Calculated properties

hybrid DFT (HSE06) run on tetragonal K2Zn(N3)4 in P-4, #81 finished: calculated band-gap energy = 5.31 eV
hybrid DFT (HSE06) run on GaAlCl4 in Pnma finished: calculated band-gap energy = 5.20 eV
DD-r2SCANH with spin-orbit coupling run on Na2CuP in Cmcm finished: calculated band-gap energy = 1.38 eV
DD-RSH-CAM with spin-orbit coupling run on monoclinic Ca3In2N4 in C2/m, #12 finished: calculated band-gap energy = 1.84 eV
GW (G0W0@r2SCAN) run on rhombohedral Ge2Sb2Te5 in R-3m, #166, start: r²SCAN finished: calculated band-gap energy = 0.71 eV; vs experiment: Ge2Sb2Te5 (hexagonal, P-3m1): optical gap 0.5 eV
hybrid DFT (HSE06) run on CsVTeO6 in Ima2 finished: calculated band-gap energy = 3.49 eV
hybrid DFT (HSE06) run on orthorhombic Sm6Mn3Sb4O6 in Immm, #71 (remark: 4f levels left out) finished: calculated band-gap energy = 0.00 eV
hybrid DFT (HSE06) run on monoclinic TaO(PO4) in Cc, #9 finished: calculated band-gap energy = 5.37 eV
hybrid DFT (HSE06) run on monoclinic NaAsS2 in Cc, #9 finished: calculated band-gap energy = 2.25 eV; vs experiment: NaAsS2 (P21/c): band gap 2.23 eV
hybrid DFT (HSE06) run on trigonal KInSbH in P3m1, #156 finished: calculated band-gap energy = 1.37 eV
hybrid DFT (HSE06) run on Cs2SbF7 in Fm-3m finished: calculated band-gap energy = 2.43 eV
HSE06+D3 run on matlockite-type BiOI finished: calculated band-gap energy = 2.42 eV; vs experiment: band gap 1.8 eV (PbFCl type, approximate)
DFT (r2SCAN) run on monoclinic FePSe in P21/c, #14 finished: calculated band-gap energy = 0.29 eV
an optimally tuned hybrid with spin-orbit coupling run on Ga4Al2O9 in C2/m finished: calculated band-gap energy = 6.12 eV
hybrid DFT (HSE06) run on orthorhombic Li2GeO3 in Cmc21, #36 finished: calculated band-gap energy = 5.71 eV; vs experiment: optical gap 6.0 eV
hybrid DFT (HSE06) run on rhombohedral CaB4O7 in R-3, #148 finished: calculated band-gap energy = 7.01 eV
hybrid DFT (HSE06) run on AlBr2F in Immm finished: calculated band-gap energy = 4.82 eV
DFT (r2SCAN) run on VCo in Pm-3m finished: calculated band-gap energy = 0.00 eV
hybrid DFT (HSE06) run on rhombohedral CaCS3 in R-3c, #167 finished: calculated band-gap energy = 2.36 eV
vdW-DF-cx run on rhombohedral Li2GeTeO6 in R3, #146 finished: calculated band-gap energy = 3.22 eV; vs experiment: band gap 4.65 eV (powder, diffuse reflectance)
r2SCAN+rVV10 run on AgI3 in C2 finished: calculated band-gap energy = 0.88 eV
r2SCAN+rVV10 run on monoclinic Si2N2IBr in Pc, #7 finished: calculated band-gap energy = 3.86 eV
DFT (r2SCAN) run on orthorhombic Cs2MoO2F4 in Imm2, #44 finished: calculated band-gap energy = 4.02 eV
hybrid DFT (HSE06) run on orthorhombic ErPO4 in Cmcm, #63 (remark: 4f levels left out) finished: calculated band-gap energy = 6.74 eV
hybrid DFT (HSE06) run on monoclinic CsGaTe2 in C2/c, #15 finished: calculated band-gap energy = 2.29 eV
DD-r2SCANH with spin-orbit coupling run on cubic Na6MgCH4I8 in F-43m, #216 finished: calculated band-gap energy = 5.75 eV
GW (G0W0@r2SCAN) run on rhombohedral ThZr(CN2)N2 in R3m, #160, start: r²SCAN finished: calculated band-gap energy = 2.70 eV
hybrid DFT (HSE06) run on hexagonal SrGaAsO in P63mc, #186 finished: calculated band-gap energy = 2.15 eV
an optimally tuned hybrid with spin-orbit coupling run on monoclinic Lu2HgO2Br4 in C2/m, #12 finished: calculated band-gap energy = 4.87 eV
hybrid DFT (HSE06) run on monoclinic SrCuTeF in P21/m, #11 finished: calculated band-gap energy = 2.55 eV
hybrid DFT (HSE06) run on tetragonal ordered AuBr0.5Cl0.5 in I41md, #109 finished: calculated band-gap energy = 2.28 eV
G0W0 with spin-orbit coupling run on BaPb2S3 in C2/m finished: calculated band-gap energy = 1.67 eV